Relaxed structures from a DFT study of La on Si's site in Si2CN4 (Aea2)

They can include metastable forms and reference structures, such as a clean host or a free molecule. Learned potentials proposed many of the starting structures, and made any amorphous part.

A periodic cell (C12LaN48Si23, charge -2, atomic moments summing to 0.5 μB), relaxed in r2SCAN with forces of up to 0.17 eV/Å left:
84
Lattice="10.9346 0 0 5.4673 -6.963 -7.2743 5.4673 6.963 -7.2743" pbc="T T T"
C 16.341 0.058 -14.346
C 10.817 -0.463 -13.231
N 10.947 0.426 -12.442
N 13.705 -1.155 -11.954
N 19.214 -1.214 -11.902
C 19.043 -0.015 -11.917
N 18.827 1.172 -11.889
C 13.699 0.046 -11.803
N 13.696 1.239 -11.604
Si 7.657 -4.141 -9.761
Si 13.167 -4.085 -9.723
Si 10.403 -2.787 -9.735
Si 15.889 -2.718 -9.747
Si 11.481 2.857 -9.718
Si 16.954 2.929 -9.731
Si 14.21 4.195 -9.713
Si 8.754 4.278 -9.73
N 10.756 -1.149 -9.488
N 16.116 -1.049 -9.497
C 10.932 0.046 -9.477
C 16.345 0.13 -9.493
N 11.1 1.237 -9.369
N 16.556 1.319 -9.426
N 17.098 -3.678 -9.176
N 11.642 -3.746 -8.992
N 8.911 -3.196 -8.991
N 14.37 -3.116 -8.988
N 13.011 3.202 -8.965
N 7.529 3.268 -8.976
N 10.273 3.849 -8.976
N 15.741 3.902 -8.973
La 5.916 -5.304 -7.507
Si 11.462 -4.082 -7.306
Si 8.69 -2.903 -7.288
Si 14.264 -2.838 -7.272
Si 7.681 2.807 -7.328
Si 13.135 2.821 -7.293
Si 10.4 4.187 -7.303
Si 15.893 4.178 -7.284
N 11.023 -5.708 -7.082
N 8.233 -1.252 -7.067
C 8.145 -0.049 -7.121
C 13.655 -0.006 -7.06
N 8.055 1.162 -7.126
N 13.854 -1.192 -7.039
N 13.445 1.185 -7.024
N 10.727 5.824 -6.997
N 16.187 5.823 -7.021
N 12.978 -3.784 -6.561
N 10.292 -3.056 -6.578
N 6.165 3.153 -6.557
N 11.627 3.232 -6.553
N 8.886 3.784 -6.566
N 14.377 3.766 -6.566
N 7.689 -3.996 -6.504
N 15.665 -3.334 -6.527
Si 13.157 -4.115 -4.873
Si 4.961 -2.892 -4.943
Si 10.42 -2.733 -4.893
Si 6.012 2.792 -4.875
Si 11.458 2.906 -4.863
Si 14.211 4.136 -4.898
Si 8.716 4.201 -4.904
Si 7.745 -4.143 -4.845
N 5.342 -1.219 -4.76
C 5.49 -0.03 -4.688
N 10.783 -1.098 -4.626
C 10.879 0.103 -4.644
N 5.649 1.172 -4.569
N 10.944 1.308 -4.597
N 13.04 3.11 -4.202
N 10.25 3.944 -4.18
N 6.218 -3.75 -4.101
N 11.645 -3.687 -4.133
N 3.46 -3.204 -4.096
N 8.925 -3.09 -4.108
N 7.539 3.176 -4.137
N 4.807 3.812 -4.148
N 3.031 -1.035 -2.354
N 8.273 -1.147 -2.187
C 8.205 0.054 -2.183
N 8.164 1.264 -2.099
N 2.308 1.217 -1.963
C 2.434 -0.047 -1.827

A periodic cell (C12LaN48Si23, charge -3), relaxed in r2SCAN with forces of up to 0.22 eV/Å left:
84
Lattice="10.9346 0 0 5.4673 -6.963 -7.2743 5.4673 6.963 -7.2743" pbc="T T T"
C 16.328 0.081 -14.381
C 10.981 -0.555 -13.442
N 10.97 0.36 -12.66
N 18.8 1.176 -12.103
C 19.035 0.001 -12.006
N 19.224 -1.182 -11.884
N 13.726 -1.177 -11.836
C 13.668 0.034 -11.777
N 13.629 1.239 -11.654
Si 7.8 -4.259 -9.851
Si 8.735 4.264 -9.755
Si 13.153 -4.12 -9.703
Si 15.977 -2.876 -9.745
Si 10.379 -2.75 -9.749
Si 16.979 2.82 -9.746
Si 11.454 2.894 -9.745
Si 14.238 4.161 -9.717
C 16.518 -0.041 -9.51
C 10.928 0.07 -9.492
N 16.717 1.152 -9.54
N 16.324 -1.23 -9.43
N 10.68 -1.108 -9.44
N 11.178 1.248 -9.448
N 17.151 -3.967 -9.258
N 11.651 -3.665 -8.983
N 8.88 -3.147 -8.999
N 12.967 3.274 -8.979
N 15.714 3.69 -8.97
N 10.226 3.793 -8.951
N 14.448 -3.229 -8.948
N 7.504 3.26 -8.948
La 5.598 -4.963 -7.282
Si 11.453 -4.05 -7.322
Si 8.663 -2.896 -7.306
Si 14.192 -2.686 -7.3
N 13.567 -1.102 -7.35
Si 7.66 2.774 -7.295
Si 13.114 2.919 -7.305
Si 15.941 4.031 -7.292
Si 10.339 4.202 -7.304
C 13.537 0.094 -7.202
N 8.181 1.16 -7.159
N 11.08 -5.695 -7.112
C 8.193 -0.052 -7.105
N 5.532 5.633 -7.147
N 8.231 -1.255 -7.014
N 13.478 1.288 -7.033
N 10.657 5.855 -7.037
N 12.966 -3.699 -6.575
N 10.253 -3.085 -6.573
N 11.604 3.291 -6.566
N 14.375 3.85 -6.594
N 7.624 -3.968 -6.527
N 15.615 -2.94 -6.474
N 6.122 2.955 -6.505
N 8.836 3.798 -6.535
Si 7.689 -4.118 -4.86
Si 13.127 -4.109 -4.908
Si 10.402 -2.76 -4.892
Si 11.478 2.904 -4.889
Si 8.677 4.157 -4.858
Si 14.237 4.184 -4.912
Si 4.89 -2.643 -4.816
Si 5.909 2.629 -4.763
C 10.929 0.067 -4.689
N 11.036 1.267 -4.713
N 10.802 -1.133 -4.623
N 5.158 -1.084 -4.357
N 13.035 3.186 -4.251
N 5.346 1.219 -4.182
N 4.83 3.923 -4.173
N 10.232 3.868 -4.167
N 6.163 -3.701 -4.139
N 11.611 -3.746 -4.144
N 3.422 -3.304 -4.088
N 8.902 -3.104 -4.117
N 7.513 3.106 -4.114
C 4.771 0.067 -3.883
C 3.498 0.067 -2.84
N 2.991 1.217 -2.491
N 3.028 -1.076 -2.382
N 8.497 -1.145 -2.163
C 8.255 0.033 -2.138
N 8.067 1.224 -2.012

A periodic cell (C12LaN48Si23, charge -3), relaxed in r2SCAN with forces of up to 0.25 eV/Å left:
84
Lattice="10.9346 0 0 5.4673 -6.963 -7.2743 5.4673 6.963 -7.2743" pbc="T T T"
C 16.303 0.049 -14.396
C 10.9 -0.532 -13.359
N 10.926 0.324 -12.524
N 13.735 -1.174 -12.06
N 18.884 1.153 -12.014
N 19.207 -1.237 -11.867
C 13.715 0.022 -11.871
C 19.056 -0.037 -11.95
N 13.673 1.214 -11.663
Si 7.649 -4.158 -9.802
Si 10.4 -2.823 -9.752
Si 8.775 4.14 -9.754
Si 13.216 -4.059 -9.713
Si 15.998 -2.61 -9.694
Si 16.975 2.737 -9.717
Si 11.513 2.818 -9.744
Si 14.254 4.174 -9.741
N 10.708 -1.174 -9.492
C 10.948 0.008 -9.488
N 11.199 1.187 -9.406
N 17.046 -3.871 -9.269
N 16.458 -1.11 -9.253
N 16.776 1.175 -9.305
N 11.662 -3.75 -9.008
N 8.924 -3.296 -9.039
N 14.401 -3.054 -8.989
N 13.01 3.243 -8.986
N 7.521 3.327 -8.984
N 10.284 3.777 -8.994
N 15.748 3.778 -9.004
C 17.09 -0.028 -8.875
C 7.406 -0.131 -7.79
N 7.827 -1.327 -7.467
La 5.749 -5.16 -7.436
Si 8.543 -2.798 -7.37
Si 7.664 2.633 -7.387
Si 11.41 -4.059 -7.323
Si 14.222 -2.761 -7.29
N 7.917 1.001 -7.311
Si 13.163 2.884 -7.31
Si 10.377 4.135 -7.314
Si 15.951 4.125 -7.337
N 5.425 5.777 -7.169
N 11.029 -5.72 -7.109
C 13.659 0.058 -7.07
N 10.634 5.817 -7.101
N 13.772 -1.14 -7.015
N 13.523 1.257 -7.045
N 7.652 -4.014 -6.551
N 12.944 -3.747 -6.587
N 10.219 -3.032 -6.619
N 6.182 3.124 -6.552
N 11.659 3.268 -6.557
N 8.898 3.654 -6.575
N 14.405 3.836 -6.594
N 15.625 -3.238 -6.524
Si 7.746 -4.159 -4.895
Si 13.119 -4.139 -4.912
Si 4.955 -2.874 -4.93
Si 10.413 -2.765 -4.923
Si 6.053 2.789 -4.884
Si 11.463 2.905 -4.865
Si 14.241 4.134 -4.912
Si 8.76 4.164 -4.93
N 5.311 -1.216 -4.654
C 10.899 0.073 -4.682
N 10.969 1.28 -4.679
N 10.834 -1.134 -4.607
C 5.499 -0.027 -4.628
N 5.665 1.172 -4.517
N 11.612 -3.779 -4.153
N 13.079 3.063 -4.238
N 4.834 3.805 -4.17
N 10.293 3.976 -4.17
N 6.206 -3.788 -4.137
N 3.445 -3.245 -4.125
N 8.907 -3.097 -4.141
N 7.572 3.173 -4.128
N 3.13 -1.125 -2.369
N 8.409 -1.129 -2.206
C 2.74 0 -2.233
C 8.304 0.071 -2.179
N 8.235 1.282 -2.065
N 2.328 1.131 -2.036

A periodic cell (C24LaN96Si47, charge -1), relaxed in r2SCAN:
168
Lattice="0 -13.9259 0 0 0 -14.5487 10.9346 -6.963 -7.2743" pbc="T T T"
N 10.848 -8.137 -21.637
N 10.143 -17.099 -21.028
C 10.891 -7.464 -20.567
Si 7.646 -18.076 -19.41
Si 10.385 -16.774 -19.414
Si 8.716 -9.787 -19.411
C 8.097 -6.995 -19.167
N 7.904 -5.807 -19.18
N 10.716 -15.13 -19.067
C 10.901 -13.943 -19.116
N 8.255 -8.191 -19.11
N 7.525 -10.796 -18.67
N 10.246 -10.123 -18.677
N 8.875 -17.163 -18.621
Si 8.717 -16.776 -16.97
Si 7.674 -11.132 -16.989
Si 4.924 -9.798 -16.973
Si 10.398 -9.757 -17
Si 5.979 -4.153 -16.983
N 8.319 -15.15 -16.7
C 8.184 -13.953 -16.733
N 8.042 -12.755 -16.703
N 5.253 -8.162 -16.689
N 10.75 -8.135 -16.722
C 5.421 -6.97 -16.736
N 5.583 -5.774 -16.724
N 7.491 -17.74 -16.223
N 10.241 -17.106 -16.231
N 6.165 -10.753 -16.241
N 3.431 -10.227 -16.238
N 8.889 -10.15 -16.249
N 4.768 -3.175 -16.229
Si 7.648 -18.077 -14.55
Si 10.39 -16.738 -14.564
La 0.211 -12.105 -14.647
Si 5.998 -11.099 -14.561
Si 8.727 -9.782 -14.577
Si 2.192 -4.212 -14.566
Si 4.91 -16.751 -14.549
Si 3.207 -9.917 -14.536
C 2.671 -7.062 -14.367
N 2.572 -5.851 -14.367
N 5.242 -15.115 -14.282
N 10.737 -15.101 -14.306
C 5.436 -13.924 -14.32
C 10.905 -13.909 -14.333
N 5.628 -12.734 -14.304
N 2.773 -8.264 -14.322
N 8.334 -8.162 -14.315
C 8.174 -6.968 -14.318
N 8.009 -5.775 -14.258
N 6.139 -17.703 -13.797
N 8.87 -17.103 -13.823
N 2.164 -10.994 -13.775
N 7.524 -10.758 -13.819
N 4.804 -10.105 -13.83
N 10.246 -10.113 -13.821
N 0.669 -3.848 -13.823
N 3.4 -3.224 -13.809
N 0.012 -13.55 -12.48
Si 8.71 -16.716 -12.155
Si 4.934 -9.762 -12.152
Si 2.242 -11.139 -12.107
Si 7.676 -11.086 -12.138
Si 10.401 -9.741 -12.149
Si 0.515 -4.171 -12.137
Si 5.989 -4.129 -12.119
Si 3.243 -2.806 -12.144
C 10.893 -20.836 -11.911
N 2.879 -15.103 -11.911
N 8.253 -15.104 -11.93
C 8.166 -13.902 -11.915
N 5.333 -8.138 -11.889
N 10.774 -8.112 -11.894
C 5.478 -6.944 -11.887
C 2.795 -13.904 -11.774
N 8.071 -12.702 -11.843
N 0.143 -5.781 -11.816
N 5.63 -5.749 -11.818
N 2.726 -12.712 -11.588
N 7.513 -17.701 -11.38
N 10.236 -17.001 -11.429
N 0.709 -10.739 -11.375
N 6.16 -10.729 -11.394
N 3.432 -10.091 -11.38
N 8.889 -10.102 -11.398
N 2.031 -3.781 -11.392
N 4.764 -3.158 -11.39
Si 7.671 -18.029 -9.696
Si 4.915 -16.719 -9.718
Si 10.393 -16.682 -9.726
Si 0.542 -11.099 -9.711
Si 6.01 -11.085 -9.718
Si 3.274 -9.757 -9.711
Si 8.73 -9.745 -9.722
Si 2.191 -4.128 -9.717
N 5.255 -15.087 -9.462
N 10.637 -15.029 -9.462
C 0.001 -13.905 -9.456
C 5.47 -13.901 -9.475
C 10.86 -13.851 -9.474
N 8.307 -8.116 -9.512
C 2.745 -6.939 -9.454
C 8.198 -6.92 -9.471
N 0.185 -12.717 -9.363
N 5.691 -12.717 -9.426
N 2.924 -8.129 -9.41
N 2.572 -5.746 -9.429
N 8.115 -5.717 -9.352
N 6.139 -17.682 -8.97
N 2.053 -10.714 -8.953
N 7.521 -10.708 -8.967
N 4.792 -10.125 -8.965
N 10.247 -10.071 -8.975
N 0.679 -3.765 -8.968
N 3.404 -3.155 -8.964
N 8.889 -17.086 -8.944
Si 8.714 -16.709 -7.253
Si 2.201 -11.078 -7.283
Si 7.68 -11.082 -7.293
Si 4.949 -9.766 -7.294
Si 10.421 -9.767 -7.287
Si 0.519 -4.13 -7.295
Si 5.968 -4.121 -7.294
Si 3.241 -2.796 -7.289
N 8.2 -15.101 -7.084
C 8.141 -13.9 -7.081
C 5.443 -6.944 -7.071
N 5.558 -5.745 -7.071
N 2.848 -15.103 -7.019
C 2.713 -13.903 -7.047
N 2.578 -12.707 -7.011
N 8.068 -12.696 -7.022
N 5.327 -8.143 -7.016
N 0.134 -5.75 -7.026
N 3.434 -10.113 -6.551
N 7.472 -17.708 -6.537
N 0.686 -10.716 -6.533
N 6.162 -10.732 -6.54
N 8.891 -10.115 -6.542
N 2.035 -3.781 -6.54
N 4.755 -3.152 -6.539
Si 4.921 -16.737 -4.86
Si 0.519 -11.056 -4.85
Si 6 -11.103 -4.867
Si 3.283 -9.782 -4.873
Si 2.187 -4.14 -4.863
N 5.282 -15.11 -4.59
C 5.434 -13.915 -4.631
N 0.068 -12.674 -4.587
N 5.576 -12.718 -4.609
N 2.863 -8.164 -4.584
C 2.701 -6.969 -4.62
N 2.53 -5.775 -4.596
N 2.1 -10.815 -4.178
N 6.133 -17.699 -4.105
N 4.799 -10.115 -4.117
N 0.682 -3.744 -4.117
N 3.408 -3.179 -4.11
Si 2.158 -11.085 -2.474
Si 0.518 -4.094 -2.44
Si 3.261 -2.814 -2.434
N 2.938 -15.084 -2.221
C 2.628 -13.925 -2.16
N 0.128 -5.699 -2.154
N 2.273 -12.767 -2.024
N 0.673 -10.677 -1.869
N 2.035 -3.761 -1.682

A periodic cell (C24LaN96Si47, charge +3), relaxed in r2SCAN:
168
Lattice="0 -13.9259 0 0 0 -14.5487 10.9346 -6.963 -7.2743" pbc="T T T"
N 10.789 -8.054 -21.667
C 10.65 -7.001 -21.003
N 10.549 -19.747 -20.765
Si 7.687 -18.062 -19.461
Si 8.726 -9.775 -19.35
Si 10.632 -16.839 -19.276
C 8.147 -6.963 -19.166
N 7.827 -5.802 -19.232
N 10.921 -15.192 -19.053
N 8.457 -8.127 -19.071
N 9.014 -17.185 -18.77
N 7.486 -10.726 -18.622
N 10.235 -10.222 -18.637
Si 8.793 -16.779 -17.048
Si 7.62 -11.143 -16.955
Si 10.396 -9.879 -16.959
Si 6.014 -4.109 -17.026
N 8.463 -15.136 -16.891
Si 4.909 -9.737 -16.948
C 8.185 -13.963 -16.828
N 5.601 -5.735 -16.817
N 7.908 -12.793 -16.724
N 10.774 -8.26 -16.698
C 5.415 -6.923 -16.749
N 5.218 -8.11 -16.623
N 7.54 -17.706 -16.29
N 4.798 -3.139 -16.256
N 10.264 -17.164 -16.217
N 6.112 -10.718 -16.201
N 3.374 -10.155 -16.194
N 8.878 -10.228 -16.212
Si 7.678 -18.079 -14.607
Si 4.958 -16.727 -14.576
Si 8.701 -9.796 -14.562
Si 3.239 -9.649 -14.57
Si 2.191 -4.038 -14.563
Si 10.401 -16.778 -14.543
Si 5.936 -11.104 -14.534
C 8.214 -6.966 -14.365
C 2.746 -6.85 -14.358
N 10.83 -15.172 -14.28
N 5.388 -15.13 -14.269
C 5.488 -13.929 -14.311
N 5.589 -12.729 -14.289
N 8.355 -8.163 -14.328
N 2.973 -8.035 -14.325
N 8.081 -5.768 -14.335
N 2.536 -5.672 -14.337
N 6.139 -17.758 -13.862
N 8.857 -17.078 -13.838
N 7.448 -10.711 -13.786
N 4.646 -10.204 -13.752
N 10.225 -10.16 -13.813
N 0.679 -3.713 -13.8
N 3.437 -3.126 -13.807
N 0.61 -9.828 -13.637
N 1.782 -10.298 -13.543
N 2.693 -12.746 -12.346
Si 8.694 -16.685 -12.184
Si 10.384 -9.768 -12.159
Si 5.968 -4.177 -12.196
C 2.797 -13.933 -12.1
Si 7.64 -11.093 -12.128
Si 4.883 -9.804 -12.083
Si 0.537 -4.161 -12.145
Si 3.269 -2.822 -12.127
Si 2.222 -11.19 -11.995
N 10.698 -8.082 -11.957
N 0.22 -5.832 -11.983
N 2.909 -15.103 -11.857
N 8.164 -15.121 -11.853
C 8.1 -13.914 -11.891
N 8.018 -12.714 -11.855
N 5.178 -8.156 -11.874
C 0.105 -7.024 -11.905
C 5.391 -6.972 -11.89
C 10.822 -6.897 -11.822
N 5.609 -5.785 -11.83
N 10.906 -19.627 -11.533
N 7.503 -17.755 -11.474
N 10.212 -16.961 -11.411
N 8.884 -10.141 -11.381
N 2.051 -3.795 -11.386
N 4.8 -3.183 -11.377
N 6.145 -10.715 -11.344
N 3.417 -10.224 -11.268
N 0.751 -10.938 -11.199
Si 7.651 -18.108 -9.851
Si 4.898 -16.668 -9.72
Si 10.38 -16.606 -9.717
Si 5.987 -11.071 -9.669
Si 8.724 -9.834 -9.712
Si 2.207 -4.214 -9.718
Si 3.227 -9.839 -9.595
C 8.005 -7.014 -9.554
N 5.122 -15.043 -9.451
C 5.387 -13.867 -9.456
Si 0.552 -11.254 -9.539
N 8.289 -8.167 -9.536
C 2.675 -7.041 -9.461
N 2.572 -5.845 -9.526
N 10.534 -14.976 -9.361
C 10.838 -13.807 -9.414
N 5.646 -12.697 -9.393
N 7.924 -5.796 -9.431
N 2.775 -8.239 -9.348
C 0.004 -0.112 -9.341
N 0.172 -12.85 -9.197
N 8.878 -17.208 -9.022
N 3.46 -3.284 -8.953
N 6.32 -17.42 -8.851
N 7.507 -10.727 -8.917
N 4.779 -10.122 -8.9
N 10.238 -10.047 -8.944
N 0.698 -3.869 -8.948
N 2.077 -10.878 -8.838
La 10.523 -19.688 -8.705
Si 7.795 -16.635 -7.829
N 7.84 -15.054 -7.444
N 5.427 -5.805 -7.396
Si 10.386 -9.711 -7.251
Si 0.508 -4.2 -7.267
Si 5.866 -4.224 -7.258
Si 3.211 -2.86 -7.294
C 7.933 -13.86 -7.237
Si 2.198 -11.184 -7.155
Si 7.657 -11.048 -7.231
Si 4.904 -9.802 -7.223
C 5.353 -6.994 -7.166
N 2.812 -15.165 -7.113
C 2.7 -13.974 -6.975
N 8.053 -12.698 -6.978
C 0.003 -7.009 -7.021
N 0.112 -5.809 -6.972
N 5.284 -8.166 -6.936
N 2.584 -12.788 -6.779
N 7.427 -17.747 -6.591
N 0.639 -10.831 -6.478
N 6.141 -10.741 -6.489
N 3.398 -10.146 -6.48
N 8.875 -10.084 -6.499
N 2.023 -3.83 -6.521
N 4.726 -3.201 -6.531
Si 4.933 -16.697 -4.874
Si 0.48 -11.067 -4.786
Si 5.966 -11.07 -4.806
Si 3.234 -9.757 -4.818
Si 2.196 -4.133 -4.838
N 5.25 -15.057 -4.713
C 5.41 -13.867 -4.631
C 2.667 -6.95 -4.559
N 5.558 -12.677 -4.505
N 2.788 -8.15 -4.548
N 2.538 -5.751 -4.505
N 6.201 -17.607 -4.139
N 2.052 -10.794 -4.105
N 4.758 -10.073 -4.073
N 0.69 -3.696 -4.095
N 3.426 -3.148 -4.116
Si 3.301 -2.765 -2.454
Si 2.118 -11.049 -2.405
Si 0.536 -4.049 -2.422
N 3.016 -15.006 -2.234
C 2.645 -13.876 -2.14
N 0.182 -5.673 -2.122
N 2.171 -12.749 -1.974
N 0.592 -10.694 -1.807
N 2.036 -3.637 -1.677

A periodic cell (C24LaN96Si47, charge +2, atomic moments summing to 0.7 μB), relaxed in r2SCAN with forces of up to 0.11 eV/Å left:
168
Lattice="0 -13.9259 0 0 0 -14.5487 10.9346 -6.963 -7.2743" pbc="T T T"
N 10.777 -8.086 -21.677
C 10.863 -7.242 -20.752
N 10.913 -20.126 -20.155
Si 7.691 -18.05 -19.449
Si 10.64 -16.857 -19.306
Si 8.714 -9.781 -19.35
N 7.851 -5.798 -19.304
N 10.871 -15.191 -19.183
C 8.127 -6.969 -19.192
N 8.378 -8.142 -19.065
N 9.019 -17.198 -18.753
N 7.479 -10.736 -18.612
N 10.231 -10.192 -18.635
Si 8.791 -16.764 -17.048
Si 10.379 -9.824 -16.958
Si 6.006 -4.099 -17.01
N 8.439 -15.119 -16.92
Si 7.606 -11.127 -16.938
Si 4.865 -9.731 -16.913
C 8.165 -13.947 -16.826
N 5.612 -5.73 -16.803
N 7.885 -12.779 -16.694
N 10.715 -8.195 -16.717
C 5.375 -6.911 -16.719
N 5.128 -8.088 -16.583
C 10.912 -7.015 -16.614
N 7.533 -17.685 -16.279
N 10.255 -17.121 -16.202
N 6.1 -10.692 -16.187
N 3.355 -10.215 -16.187
N 8.867 -10.207 -16.205
N 4.793 -3.119 -16.241
Si 7.678 -18.058 -14.597
Si 4.941 -16.735 -14.55
Si 8.677 -9.777 -14.552
Si 2.192 -4.1 -14.56
Si 10.389 -16.723 -14.536
Si 5.894 -11.09 -14.527
Si 3.075 -9.779 -14.542
C 2.642 -6.945 -14.389
C 8.201 -6.944 -14.363
N 2.573 -5.742 -14.39
N 10.773 -15.103 -14.283
C 5.458 -13.928 -14.298
C 10.917 -13.907 -14.296
N 5.596 -12.733 -14.306
N 2.716 -8.15 -14.344
N 8.322 -8.142 -14.337
N 8.082 -5.744 -14.327
N 5.325 -15.127 -14.228
N 6.143 -17.75 -13.837
N 8.848 -17.049 -13.832
N 7.41 -10.684 -13.779
N 4.569 -10.231 -13.752
N 10.202 -10.119 -13.798
N 0.674 -3.766 -13.795
N 3.43 -3.177 -13.789
N 0.355 -10.287 -13.658
N 1.724 -10.574 -13.602
Si 8.68 -16.663 -12.177
Si 5.993 -4.181 -12.164
Si 7.617 -11.073 -12.122
Si 4.854 -9.79 -12.101
Si 10.367 -9.716 -12.139
Si 0.525 -4.174 -12.125
Si 3.268 -2.832 -12.116
C 2.86 -13.926 -11.957
N 2.841 -12.719 -12.049
Si 2.224 -11.159 -11.983
N 5.219 -8.145 -11.986
N 8.097 -15.112 -11.864
C 8.055 -13.903 -11.899
N 7.991 -12.702 -11.863
N 10.666 -8.058 -11.903
C 0.069 -7.025 -11.928
C 5.437 -6.968 -11.905
N 0.187 -5.826 -11.91
C 10.785 -20.786 -11.835
N 2.912 -15.123 -11.835
N 5.668 -5.787 -11.756
N 10.871 -19.583 -11.674
N 7.531 -17.765 -11.44
N 10.21 -16.897 -11.428
N 8.864 -10.133 -11.375
N 2.045 -3.798 -11.372
N 4.806 -3.197 -11.368
N 6.118 -10.699 -11.342
N 3.4 -10.139 -11.263
N 0.78 -10.859 -11.147
Si 7.741 -18.128 -9.819
Si 4.923 -16.67 -9.72
Si 10.371 -16.522 -9.747
Si 5.968 -11.051 -9.666
Si 8.706 -9.81 -9.707
Si 2.196 -4.172 -9.697
Si 3.227 -9.795 -9.591
N 5.192 -15.046 -9.476
C 5.403 -13.86 -9.465
Si 0.559 -11.201 -9.515
N 8.228 -8.156 -9.54
C 8.166 -6.975 -9.48
N 10.402 -14.886 -9.39
C 10.804 -13.747 -9.432
N 5.62 -12.682 -9.383
C 2.673 -6.994 -9.406
N 2.525 -5.801 -9.447
N 2.82 -8.186 -9.304
N 8.193 -5.752 -9.299
N 0.172 -12.798 -9.169
N 8.894 -17.125 -8.993
N 7.489 -10.718 -8.915
N 4.775 -10.095 -8.887
N 10.215 -10.058 -8.942
N 0.695 -3.784 -8.933
N 3.474 -3.253 -8.945
N 6.346 -17.436 -8.848
N 2.083 -10.823 -8.818
La 10.57 -19.159 -7.896
Si 7.769 -16.595 -7.832
N 7.716 -15.031 -7.389
N 5.454 -5.801 -7.412
Si 10.389 -9.738 -7.253
Si 5.886 -4.222 -7.254
Si 0.5 -4.132 -7.256
Si 3.233 -2.822 -7.286
C 7.875 -13.84 -7.216
Si 7.645 -11.034 -7.23
Si 4.905 -9.784 -7.21
C 5.375 -6.986 -7.16
N 2.886 -15.116 -7.109
Si 2.193 -11.132 -7.143
C 2.727 -13.927 -6.974
N 8.045 -12.681 -6.977
N 0.125 -5.748 -6.972
N 5.304 -8.153 -6.911
N 2.574 -12.745 -6.786
N 7.459 -17.742 -6.591
N 0.642 -10.752 -6.481
N 6.134 -10.729 -6.472
N 3.402 -10.11 -6.463
N 8.871 -10.094 -6.493
N 2.021 -3.764 -6.514
N 4.745 -3.198 -6.518
Si 4.935 -16.688 -4.858
Si 5.95 -11.052 -4.787
Si 0.461 -11.039 -4.797
Si 3.224 -9.737 -4.799
Si 2.19 -4.095 -4.833
N 5.274 -15.051 -4.689
C 5.402 -13.855 -4.616
C 2.655 -6.927 -4.56
N 5.52 -12.662 -4.497
N 2.757 -8.132 -4.519
N 2.546 -5.724 -4.543
N 6.201 -17.608 -4.129
N 2.05 -10.809 -4.125
N 4.751 -10.044 -4.052
N 0.685 -3.663 -4.095
N 3.425 -3.119 -4.098
Si 2.084 -11.064 -2.426
Si 0.538 -4.011 -2.423
Si 3.286 -2.723 -2.43
N 2.97 -14.97 -2.209
C 2.528 -13.863 -2.09
N 0.238 -5.642 -2.13
N 2.032 -12.747 -1.91
N 0.618 -10.541 -1.844
N 2.036 -3.622 -1.661
